Simulation summary

RuZr2NbN4 (space group Cmmm) | PET-MAD-S 1.6 (machine-learned potential) | ΔHf: -1.1 eV per atom
cubic P4Si3 (space group I-43d) | DFT (LDA) (remark: doubtful: it includes the strain energy of another functional's geometry) | ΔHf: 0.0 eV per atom
hexagonal AlCCrTi (space group P-6m2), P3m1 chemical order, 0% hetero-pairs | DFT (LDA) (remark: doubtful: it includes the strain energy of another functional's geometry) | ΔHf: -0.5 eV per atom
Zr5C2N3 (space group R-3m) | DFT-PBEsol | ΔHf: -1.6 eV per atom
trigonal CGe2Si (space group P3m1) | r2SCAN+rVV10 | ΔHf: 0.6 eV per atom
monoclinic O5SnW (space group Cc) | TPSS (remark: doubtful: it includes the strain energy of another functional's geometry) | ΔHf: -1.8 eV per atom
orthorhombic Co3NiSi8 (space group Cmmm) | DFT (LDA) | ΔHf: -0.6 eV per atom
hexagonal CoSc6Te2 (space group P-62m) | MACE-MPA-0 (machine-learned potential) | ΔHf: -0.7 eV per atom
orthorhombic ordered AlP0.5As0.5 (space group Pmm2) | PW91 | ΔHf: -0.6 eV per atom
trigonal ordered NbS1.25Se0.75 (space group P3m1) | PBE+D3(BJ) | ΔHf: -1.0 eV per atom
monoclinic Al3CoNi3Pt (space group Pm) | SevenNet-0 (machine-learned potential) | ΔHf: -0.6 eV per atom
EuGe2-type calcium disilicide | DFT-PBE | ΔHf: -0.4 eV per atom [observed: CaSi2 (R-3m): formation enthalpy -113 kJ/mol (give or take 0.017, at 298 K, from vapour pressures by Knudsen effusion)]
hexagonal Fe3Se3Tl (space group P63/m), ferromagnetic order | optB86b-vdW (remark: doubtful: it includes the strain energy of another functional's geometry) | ΔHf: -0.3 eV per atom
TiWMoAl (space group F-43m) | DFT (LDA) | ΔHf: -0.1 eV per atom
cubic TlPbI3 (thallium lead iodide) (space group Pm-3m) | PET-OMAD-S (machine-learned potential) | ΔHf: -0.6 eV per atom
rhombohedral BiFe2O6Ti (space group R3) | DFT-r2SCAN (remark: doubtful: it includes the strain energy of another functional's geometry) | ΔHf: -2.0 eV per atom